Simulation summary

PET-OMat-S (machine-learned potential) run on LaCuPdIn (R3m) finished: volume = 22.2 Å3/atom
r2SCAN meta-GGA run on BaCaLa2Cu (P4/mmm) finished: volume = 39.7 Å3/atom
mBEEF run on BaSr3Mg2As4 (No. 8) finished: volume = 30.0 Å3/atom
DFT-LDA run on O1-NiO2 (P-3m1) (remark: doubtful: it relaxed to a cell whose proportions differ from the given one's by over 8%) finished: volume = 9.3 Å3/atom
DFT (PBEsol) run on Pd7Cd (Fm-3m), -1.2% uniaxial strain along [110] finished: volume = 14.9 Å3/atom
PET-OMat-S (machine-learned potential) run on K2YBiTe4 (No. 10) finished: volume = 37.2 Å3/atom
PET-MAD-S 1.6 (machine-learned potential) run on InVO4 (I41/a) finished: volume = 11.0 Å3/atom [experimental value: InVO4 (Cmcm): volume 13.53 Å³/atom (diffraction)]
r2SCAN meta-GGA run on SrCu2Si2 (I4/mmm) finished: volume = 17.2 Å3/atom [experimental value: volume 17.64 Å³/atom (diffraction)]